Computed values

We ran r²SCAN on substitutional Hf on the Ta site (site 1 of 2) in Ta<sub>4</sub>InC<sub>2</sub>P [P-6m2, no. 187] (1 in 16) and found that its unit-cell edge length a is 3.244 Å, its c is 12.90 Å, its mean distance between the dopant and its 3 nearest neighbours is 2.264 Å and its volumetric strain based on volume per atom is 0.608 %.
We ran PET-MAD-S 1.6 (machine-learned potential) on a neutral Ge-on-Sn antisite in SnGeSi4 [I-4m2] (30-atom cell, from the pure elements) and found that its E<sub>f</sub> is -0.41 eV.
We ran GGA-PBEsol on Ga<sub>2</sub>Al<sub>3</sub>As<sub>3</sub>Sb<sub>2</sub> [I-4m2, no. 119] (remark: doubtful) and found that its static relative permittivity is 14.9.
We ran r²SCAN on the (10-10) surface of Rh2Ga2Ge [P-3m1] (10.7 Å film) and found that its surface energy is 1.51 J m-2.
We ran GGA-PBEsol on a (0001) slab of Au<sub>2</sub>In<sub>3</sub> (about 13 Å thick) and found that its calculated electronic band gap is 0.00 eV.
We ran HSE on Fr<sub>9</sub>BiSb<sub>2</sub> [Immm, no. 71] and found that its formation enthalpy is -0.30 eV atom⁻¹.
We ran WC on NaBeP [P4/nmm, no. 129] and found that its calculated smallest valence-to-conduction band gap at the same k-point is 1.537 eV.
We ran PET-OMAD-S (machine-learned potential) on Ca<sub>8</sub>Pd<sub>6</sub>CuAg [Fmm2, no. 42] and found that its incompressibility is 48 GPa.
Measurements on undoped SrTiO3 (perovskite, I4/mcm) find a band gap of 3.22 eV (single crystal, 8 K, photoluminescence). We ran HSE on Bi substituting for Sr in tetragonal SrTiO3 [I4/mcm] (25% Bi) and found that its calculated maximum gap around the Fermi energy is 3.747 eV and its calculated electronic gap between occupied and empty levels is 0.000 eV.
We ran r2SCAN+SOC on Sc<sub>2</sub>HfPd<sub>3</sub>Ge<sub>3</sub>(110) [Amm2, no. 38] (7.3 Å film) (remark: doubtful: it includes the strain energy of another functional's geometry) and found that its surface energy is 1.84 J m-2.
When CsBeCl3 [C2/m] is calculated with GGA-PBEsol, the incompressibility is 13 GPa.
When TaRh<sub>2</sub>(001) [Cmcm, no. 63] (9.7 Å film) is calculated with r2SCAN+SOC, the electronic density of states near the Fermi level (within about 0.2 eV) is 0.659 states/eV per atom.
We ran HSE on a (11-20) slab of ScCuO<sub>2</sub> (about 10 Å thick) and found that its calculated electronic band gap is 3.50 eV.
When a (110) slab of TiCoNiCu (about 8 Å thick, with Al for the outermost Cu) is calculated with r²SCAN, the electronic density of states near the Fermi level (within about 0.2 eV) is 0.443 states/eV per atom.
We ran r²SCAN on barium platinate [P6<sub>3</sub>mc, no. 186] and found that its G<sub>VRH</sub> is 27.66 GPa, its Hill Young's modulus E<sub>H</sub> is 73.51 GPa, its C11 is 115.2 GPa, its C12 is 41.36 GPa, its C13 is 29.82 GPa and its C33 is 234.2 GPa.
When L12 titanium trialuminide(111) [Pm-3m, no. 221] (9.1 Å film) is calculated with HSE (remark: doubtful: it includes the strain energy of another functional's geometry), the surface energy is 1.01 J m-2.